Simulation summary

compound  space group  case  method  remark  result  experiment
BaMnSc2S5  Pnma  -  r²SCAN  -  largest atomic magnetic moment 4.02 μB; saturation magnetisation μ_0M_s 0.00 T; lowest energy among non-FM spin configurations, referenced to FM -77 meV per magnetic atom  -
Ni18AlO38  P-3  -  r²SCAN  -  minimum plasma frequency over all directions 0.50 eV; largest plasma energy ħω_p along any direction 0.61 eV; ωp,a 0.61 eV; plasma frequency for light polarized along b 0.61 eV; plasma energy along the c direction 0.50 eV; vF (rms) 0.56 10⁵ m/s  -
ErVGe  P4/nmm  double counting: fixed, bands: pbesol, kelvin: 600  PBEsol+DMFT at 600 K with a fixed double counting, paramagnetic  4f levels left out; 4f moments left out  energy gap from paramagnetic DMFT 0.0 eV; m*/m_DFT from DMFT 1.15; linear specific-heat coefficient γ (DMFT, per f.u.) 15.3 mJ/(mol K²); maximum single-axis long-lived local moment of the paramagnetic phase from DMFT 0.35 μB; max. local √⟨m_z²⟩ (DMFT) 1.93 μB  -
YVNi  P-4m2  -  r²SCAN  -  shear modulus G 24 GPa; Young's modulus E 66 GPa  -
PdTe2  P63mc  -  r²SCAN  -  shear modulus G 12 GPa; Young's modulus E 33 GPa  -
Ir2FeGa  Cmcm  double counting: fixed, kelvin: 600  r²SCAN+DMFT at 600 K with a fixed double counting, paramagnetic  -  energy gap from paramagnetic DMFT 0.0 eV  -
Co5NiGe3  Pnma  -  r²SCAN  -  K0 191 GPa  -
LaMnSnO5  Pc  -  r²SCAN+U  -  E_f -2.6 eV/atom  -
Tb2ScGe2  P4/mbm  -  r²SCAN  -  crystal density 7.35 g/cm³; formation energy with respect to competing phases 25 meV atom⁻¹; electronic DOS g(EF) 0.57 per eV per atom  -
ZnNi4O5  C2/m  -  r²SCAN+U  -  E_f -1.3 eV/atom  -
Ta3Si  I-4  -  r²SCAN  -  V/N 17 Å^3/atom  -
Ca3RuO5  P2_1  -  r²SCAN  -  crystal density 4.26 g/cm³; formation energy with respect to competing phases 51 meV atom⁻¹; cohesive energy Ec 5.50 eV/atom  -
CuTiNbO5  P2_1  -  r²SCAN  -  shear modulus G 35.2 GPa; Young's modulus E 91 GPa  -
Fe2MoO6  P2_1/c  -  r²SCAN+U  -  E_f -1.8 eV/atom  -
AlTiTaN4  Imma  -  r²SCAN  -  E_f -1.4 eV/atom  -
thorium monocarbide (ThC)  P6_3/mmc  -  r²SCAN  -  V/N 19 Å^3/atom  ThC (Fm-3m): volume 24.46 Å³/atom (diffraction)
MgVSiO4  P4_122  -  r²SCAN  -  magnetic moment 0.0 Bohr magnetons per atom  -
Cu2As  P4/nmm  without spin polarization  r²SCAN+rVV10  -  crystal density 8.10 g/cm³; cohesive energy Ec 3.77 eV/atom; electronic DOS g(EF) 0.313 per eV per atom  -
CaTiVCoCu  Cmcm  -  r²SCAN  the magnetic order is undecided  magnetic moment 0.3 Bohr magnetons per atom  -
SnVO4  Cmmm  -  r²SCAN+U  -  theoretical bandgap 1.2 eV  -
Co4Rh4IrBe3  P4/mmm  -  r²SCAN  -  V/N 11 Å^3/atom  -
BaMg2Sb2  P-3m1  -  diffusion Monte Carlo on cohesion (with LDA's fixed nodes, against r²SCAN+rVV10)  -  cohesive energy correction ΔE_coh from diffusion quantum Monte Carlo -0.29 eV/atom  -
chalcopyrite CuBS2  -  temperature: 300  Boltzmann equation in PET-MAD, on a structure that the potential relaxed and DFT didn't  -  isotropic average of the lattice thermal conductivity κl at 300 K from MLP-based BTE calculations 10.32 W/m·K; κph at 300 K along the most thermally conductive direction, from the BTE using a machine learning potential (MLP) 11.47 W/m·K; κL along the lowest-κ direction at 300 K (MLIP, BTE) 9.74 W/m·K; ratio of largest to smallest principal lattice thermal conductivity at 300 K from the phonon Boltzmann equation with a machine-learnt potential 1.18; Tr(κL)/3 of the isotope-pure crystal at 300 K from the phonon Boltzmann equation with an ML interatomic potential 10.47 W/m·K; phonon ⟨Γ/ω⟩ at 300 K (MLIP, BTE) 1.61 %  -
KBa5Hf4OsReO18  P2/m  -  HSE06  -  theoretical bandgap 0.7 eV  -